First-principles data

When NaMgSbCl6 [P312] is calculated with HSE06, the electron effective mass is 1.03 m_e.
We ran r2SCAN on CaP2S4 [I4/m] and found that its N(E) within ~0.2 eV of EF is 0.206 states/eV per atom.
When Zr2WRu3Si3 [Amm2] (-3% biaxial strain in the (001) plane) is calculated with MACE-MPA-0 (machine-learned potential), the ΔE vs. the undeformed cell is 29.30 meV atom⁻¹ and the half-trace of the in-plane stress tensor (compression negative) is -10.98 GPa.
Measurements on C6H4F4I2N2 (P-1) find a volume of 15.10 Å³/atom (180 K, diffraction). We ran HSE06+D3 on C6H4F4I2N2 [P-1] and found that its mean atomic volume is 15.2 A^3/atom.
We ran B1WC on La4ScGa3O12 [P-1] and found that its calculated direct band gap is 5.948 eV.
Measurements on unstrained VB (Cmcm) find a band gap of 0 eV (metallic, no gap). We ran r2SCAN on CrB-type vanadium monoboride (-4.5% uniaxial strain along [010], other dimensions held) and found that its calculated energy band gap is 0.00 eV.
When Nb8Ti [I4/mmm] is calculated with GFN1-xTB (tight binding) (remark: doubtful: the cell isn't fully relaxed), the mean atomic volume is 18.5 A^3/atom.
We ran MN12-L on AlAuB4 [P6/mmm] (at 12 GPa) and found that its N(E) within ~0.2 eV of EF is 0.118 states/eV per atom.